Computed values

r²SCAN gives Mn3C (No. 62) a 589 nm refractive index of 3.858 and a 193 nm refractive index of 1.671.
PET-OMat-S (machine-learned potential) gives MnPd11 (No. 71) (-0.8% biaxial strain in the (001) plane) (remark: not the ground state) a volume per atom of 15 A^3/atom.
r²SCAN gives HgIn4As4Te (No. 160) a formation enthalpy of -0.3 eV/atom.
rev-vdW-DF2 predicts that TeSeO4 (No. 2) has a volume per atom of 15 A^3/atom. As measured, TeSeO4 (P1) has a volume of 15.14 Å³/atom (diffraction).
PET-MAD-S 1.6 (machine-learned potential) predicts that Pd6SiC2 (No. 174) has a formation enthalpy of 0.2 eV/atom.
r2SCAN+rVV10 gives Pd2NiSn4 (No. 166) (+4.5% uniaxial strain along [1-100]) a calculated bandgap of 0.0 eV.
DD-r2SCANH gives CsRbP2O5 (No. 1) a calculated bandgap of 7.9 eV.
HSE gives MgSnPSb (No. 24) (on the lattice of MgSnPAs) a calculated bandgap of 1.2 eV.
r2SCAN+D3(BJ) gives C14H14N4O6 (No. 2) a volume per atom of 9 A^3/atom. In experiments on it, the volume is 9.08 Å³/atom (100 K, diffraction).
r²SCAN gives Sr2LiPd4Sb3 (No. 115) (remark: doubtful) a D(E) averaged from about 0.2 eV below to about 0.2 eV above EF of 0.378 states/eV per atom.
r²SCAN gives Al2SSe2 (No. 9) (-1% uniaxial strain along [001]) a hole effective mass (harmonic mean over directions) of 1.471 mₑ, a strain-induced change in total energy of 0.595 meV atom⁻¹ and a uniaxial stress (tension positive) of -0.755 GPa.
HISS gives TaWMo4CuIr (No. 25) (+3% biaxial strain in the (010) plane, other dimensions held) a strain-induced change in total energy of 54.42 meV atom⁻¹ and a mean in-plane normal stress in the tension-positive convention of 17.61 GPa.
rev-vdW-DF2 gives SnS2 (No. 166) (+1.2% uniaxial strain along [1-100]) a strain-induced change in total energy of 1.058 meV atom⁻¹ and a uniaxial stress (tension positive) of 1.266 GPa.
TM predicts that TaHg3 (P-6m2) has a D(E) averaged from about 0.2 eV below to about 0.2 eV above EF of 0.546 states/eV per atom and an average vF of 4.547 10⁵ m/s.
MACE-MPA-0 (machine-learned potential) gives Cr6GaGe (No. 200) (-1.2% biaxial strain in the (001) plane) a volume per atom of 12 A^3/atom.
WC predicts that TlCuBrI (P3m1) has a frequency of the lowest Γ-point optical mode (negative values denote imaginary frequencies) of 14.72 cm^-1.